With DD-RSH-CAM, we obtain for CsLuS2 (P63/mmc) a theoretical direct band gap of 4.544 eV.
With DFT-HSE06, we obtain for cubic aluminum antimonide (+1.5% biaxial strain parallel to (110)) a theoretical direct band gap of 1.923 eV. When unstrained AlSb (zincblende, F-43m) is measured, the smallest direct gap is 2.22 eV (298 K, electroreflectance).
With DD-r²SCANH, we obtain for ZnTe (zinc telluride) (P6₃mc, hexagonal) a theoretical direct band gap of 2.522 eV. In the lab, ZnTe (F-43m) shows a band gap of 2.26 eV (bulk).
Calculations on Cd₄HgSeTe₄ (R3m, rhombohedral) with DFT-HSE06 yield a theoretical direct band gap of 0.780 eV.
With DFT-HSE06, we obtain for LaInO₃ (lanthanum indate) (P6₃/mmc, hexagonal) (-2.4% biaxial strain parallel to (0001)) a theoretical direct band gap of 4.040 eV, an energy relative to the unstrained structure of 12.25 meV per atom and a half-trace of the in-plane stress tensor (compression negative) of -5.449 GPa.
With DSH, we obtain for InGaZnO₄ (IGZO) (R3m, rhombohedral) a theoretical direct band gap of 4.348 eV. When InGaZnO4 (R-3m) is measured, the band gap is 3.5 eV (single crystal).
Calculations on MgZn₃O₄ (P-43m, cubic) with HISS yield a theoretical direct band gap of 4.017 eV. As measured, Mg0.25Zn0.75O (alloy, wurtzite, P63mc) has a band gap of 3.8 eV (film, 300 K, optical absorption).
Calculations on ZnGeS₃ (R-3, rhombohedral) with GW (G₀W₀@r²SCAN) yield a theoretical direct band gap of 2.271 eV.